{"formula": "BaSr2Mn2O8", "sg": "R3m", "xc": "r2SCAN", "magnetic moment [μB/atom]": 0.31}
{"formula": "MnHgS2", "sg": "P3m1", "case": "lattice parameters set to CdHgS2 values", "xc": "LDA", "magnetic moment [μB/atom]": 1.25}
{"formula": "rhombohedral V2O3", "case": "(10-10) biaxial strain, ε = -1.2%", "xc": "HSE06", "magnetic moment [μB/atom]": 0.80}
{"formula": "FeIrRh3", "sg": "Cm", "xc": "HSE06", "remark": "not the ground state", "magnetic moment [μB/atom]": 0.90}
{"formula": "La2FeNiO6", "sg": "R-3", "xc": "PBEsol+SOC", "magnetic moment [μB/atom]": 0.40}
{"formula": "Pd3CoAg2", "sg": "P4/mmm", "xc": "rVV10", "magnetic moment [μB/atom]": 0.41}
{"formula": "L12 MnNi3", "case": "(001) biaxial strain, ε = +0.8%", "xc": "optB88-vdW", "magnetic moment [μB/atom]": 1.19, "experiment": "unstrained MnNi3 (Cu3Au type, Pm-3m): saturation moment per atom = 1.1 μB (0 K, ordered state)"}
{"formula": "Cr2MoCo", "sg": "Fm-3m", "xc": "PBEsol", "remark": "doubtful: a reported test of magnetic order or of stability may not show what is said of it", "magnetic moment [μB/atom]": 0.74}
{"formula": "InFeB2O6", "sg": "R-3", "case": "ε_[11-20] = +1%, uniaxial", "xc": "PBEsol", "remark": "not the ground state", "magnetic moment [μB/atom]": 0.50}
{"formula": "Mn6Ga2SnSi3", "sg": "Cmmm", "xc": "LDA", "magnetic moment [μB/atom]": 0.77}
{"formula": "CoPt3", "sg": "Pm-3m", "xc": "r2SCAN", "magnetic moment [μB/atom]": 0.75, "experiment": "saturation moment per atom = 0.7 μB"}
{"formula": "Hf2CrN3", "sg": "Immm", "case": "(001) biaxial strain, ε = +0.75%", "xc": "OFR2", "magnetic moment [μB/atom]": 0.41}
{"formula": "Ti3Co2Cu", "sg": "P-3m1", "xc": "PBEsol", "magnetic moment [μB/atom]": 0.14}
{"formula": "CrTiSi3C5", "sg": "P3m1", "case": "+1% biaxial strain parallel to (0001), zero out-of-plane strain", "xc": "r2SCAN", "magnetic moment [μB/atom]": 0.20}
{"formula": "VPb2I6", "sg": "C2/m", "case": "lattice parameters set to VSn2I6 values", "xc": "r2SCAN", "magnetic moment [μB/atom]": 0.33}
{"formula": "Fr2MoCuI6", "sg": "Fm-3m", "case": "under 1.5 GPa", "xc": "PBEsol+U", "remark": "not the ground state", "magnetic moment [μB/atom]": 0.30}
{"formula": "MoPt3", "sg": "Pm-3m", "case": "lattice parameters set to CrPt3 values", "xc": "r2SCAN", "magnetic moment [μB/atom]": 0.51}
{"formula": "Ba6CoNi2Ge3", "sg": "Cm", "xc": "BEEF-vdW", "magnetic moment [μB/atom]": 0.07}
{"formula": "Mn3Si", "sg": "Pm-3m", "xc": "LDA", "magnetic moment [μB/atom]": 1.23}
{"formula": "BaIr", "sg": "R-3m", "case": "under 8 GPa", "xc": "PBEsol", "remark": "doubtful", "magnetic moment [μB/atom]": 0.00}
{"formula": "MnIr5", "sg": "P2/m", "xc": "LDA", "magnetic moment [μB/atom]": 0.31}
{"formula": "RhMn", "sg": "Pm-3m", "case": "lattice parameters set to RhGa values", "xc": "PBEsol", "magnetic moment [μB/atom]": 2.03}
{"formula": "Heusler ScCo2Sn", "case": "(001) biaxial strain, ε = -1.5%", "xc": "HSE06", "magnetic moment [μB/atom]": 0.75, "experiment": "unstrained ScCo2Sn (Fm-3m): saturation moment per atom = 0.255 μB (at 4.2 or 5 K)"}
{"formula": "MnAgZnIn", "sg": "P4mm", "xc": "PBEsol", "remark": "doubtful: it relaxed to a cell whose proportions differ from the given one's by over 8%", "magnetic moment [μB/atom]": 0.73}
{"formula": "Co3Al", "sg": "Fm-3m", "xc": "r2SCAN", "magnetic moment [μB/atom]": 1.22}
{"formula": "AgCuMn2O4", "sg": "P-6m2", "xc": "optB88-vdW", "remark": "not the ground state", "magnetic moment [μB/atom]": 0.99}
{"formula": "Mn2Ge", "sg": "P6_3/mmc", "case": "(0001) biaxial strain, ε = +1%", "xc": "rev-vdW-DF2", "magnetic moment [μB/atom]": 1.43}
{"formula": "L10 NiFe", "sg": "P4/mmm", "xc": "HSE03", "remark": "doubtful: it relaxed to a cell whose proportions differ from the given one's by over 8%", "magnetic moment [μB/atom]": 2.06, "experiment": "Fe0.5Ni0.5 (alloy, Fm-3m): saturation moment per atom = 1.65 μB (magnetisation)"}
{"formula": "ScMnAu4", "sg": "P4/mmm", "xc": "TPSS", "magnetic moment [μB/atom]": 0.65}
{"formula": "Cu2MnSiSe4", "sg": "I-42m", "xc": "PBEsol+U+SOC", "magnetic moment [μB/atom]": 0.62}
{"formula": "Co4Ga3Ge", "sg": "P4/mmm", "case": "+1% [110] uniaxial strain, lateral dimensions fixed", "xc": "HSE12s", "magnetic moment [μB/atom]": 0.97}
{"formula": "Mn2SnSe4", "sg": "P2/m", "xc": "PBEsol+SOC", "magnetic moment [μB/atom]": 0.00}